Simulation summary

1. CrCoCl6, two-dimensional crystal, +2% uniaxial strain along a shortest lattice vector: DFT-PBEsol mean distance to the nearest neighbour 2.243 Å, height between the outermost atoms 2.575 Å, shortest distance from Cl to its first shell of neighbours 2.230 Å, longest distance from Cl to its first shell of neighbours 2.325 Å, transverse strain in the plane -0.500 %
2. CuCo (space group I4_1/amd, tetragonal): EAM (force field) shear modulus (Hill average) 61.66 GPa, Young's modulus (Hill average) 161.9 GPa, elastic constant C11 185.8 GPa, elastic constant C12 121.0 GPa, elastic constant C13 124.8 GPa, elastic constant C33 188.5 GPa
3. Zr2AlC MAX phase (space group P63/mmc), +1% uniaxial strain along [0001]: DFT-PBEsol volume 17 Å³/atom
4. Nb4Se3 (space group R-3m, rhombohedral): DFT-PBE (remark: doubtful: it includes the strain energy of another functional's geometry) energy of formation -0.2 eV/atom
5. Sn2CGe (space group P3m1, trigonal): PET-OMat-S (machine-learned potential) elastic constant C44 31.06 GPa
6. PtTiTe4 (space group P2/m, monoclinic): DFT (r2SCAN) (remark: doubtful: it includes the strain energy of another functional's geometry) energy of formation -0.5 eV/atom
7. PtCo5Si3 (space group Amm2), on the lattice of PtPd5Si3: DFT (r2SCAN) (remark: doubtful: the cell isn't fully relaxed) density of states within about 0.2 eV of the Fermi level 0.553 states/eV per atom, spin polarisation near the Fermi level -41.96 %, largest spin moment on one atom 1.699 μB
8. TiSiO4 (titanium orthosilicate) (space group Cmmm, orthorhombic), -1% uniaxial strain along [001]: DFT-PBEsol calculated band gap 1.1 eV
9. Hf2Ti3C2N3 (space group Imm2, orthorhombic), +1% biaxial strain in the (001) plane: DFT (r2SCAN) volume 11 Å³/atom
10. monoclinic InSe (space group C2/m): optB88-vdW volume 28 Å³/atom
11. hexagonal diamond silicon (space group P6_3/mmc, hexagonal): GW (G0W0@PBE) calculated band gap 0.9 eV; vs experiment: band gap 1.2 eV (4-layer polytype, optical transmission)
12. ordered W0.5Mo0.5O3 (space group P4/n, tetragonal), +2% uniaxial strain along [100]: DFT-PBE calculated band gap 0.5 eV
13. Hf2SrSnO6 (space group Pmm2, orthorhombic): DFT-PBE density 7.551 g/cm³, mean distance to the nearest neighbour 2.145 Å, lattice constant a 4.119 Å, lattice constant b 8.305 Å, mean distance from the Sn site to its 12 nearest neighbours 2.964 Å
14. Ni2Pd2Si3Ge (space group Pm): MS2 density of states within about 0.2 eV of the Fermi level 0.300 states/eV per atom
15. Y6ZnInC2 (space group P4/mmm): DFT-PBEsol volume 23 Å³/atom
16. ScGa3O6 (space group R3, rhombohedral): SevenNet-l3i5 (machine-learned potential) bulk modulus 183 GPa
17. monoclinic nickel diphosphide, -1.6% biaxial strain in the (100) plane: DFT (LDA) calculated band gap 0.3 eV; vs experiment: unstrained NiP2 (C2/c): optical gap 0.73 eV (298 K)
18. 4H-ZnSe (space group P63mc): SevenNet-l3i5 (machine-learned potential) energy of formation -0.7 eV/atom; vs experiment: ZnSe (stilleite, F-43m): formation enthalpy -163 kJ/mol
19. 4H-carbon, +0.8% uniaxial strain along [0001]: DFT-PBEsol lowest optical phonon at the zone centre (negative if imaginary) 387.5 cm⁻¹, mean electronic relative permittivity 5.880, long-wavelength refractive index (mean over directions) 2.425; vs experiment: unstrained C (4-coordinated C): refractive index 2.42 (at 589 nm); unstrained C (diamond, Fd-3m): electronic permittivity 5.7 (from n squared)
20. CdGeO3 (cadmium metagermanate) (space group R-3c, rhombohedral): MACE-MPA-0 (machine-learned potential) elastic constant C44 61.47 GPa, Poisson's ratio (Hill average) 0.306, longitudinal speed of sound in a polycrystal 6.267 km/s, transverse speed of sound in a polycrystal 3.313 km/s, elastic Debye temperature 499.4 K; vs experiment: CdGeO3 (garnet): longitudinal speed of sound 5.77 km/s (polycrystal, sample density 6.50 g/cm3); CdGeO3 (phase not stated): transverse speed of sound 2.44 km/s (polycrystal, complex structure, not garnet, bulk density 5.71 g/cm3)
21. ZnCoPb2O4 (space group P4/mmm, tetragonal): DFT-PBEsol density of states within about 0.2 eV of the Fermi level 0.496 states/eV per atom, spin polarisation near the Fermi level -70.30 %, largest spin moment on one atom 1.803 μB
22. HfPb5C3Ge3 (space group P3m1): DFT-PBE density of states within about 0.4 eV of the Fermi level 0.454 states/eV per atom
23. AlB2-type zirconium diboride: DFT-PBEsol resistivity times mean free path, ρλ (along c) 24.59 10⁻¹⁶ Ω m²
24. NiPtAsI (space group P3m1), on the lattice of PdPtAsI: DFT-PBEsol density of states within about 0.2 eV of the Fermi level 0.628 states/eV per atom, mean Fermi velocity 3.295 10⁵ m/s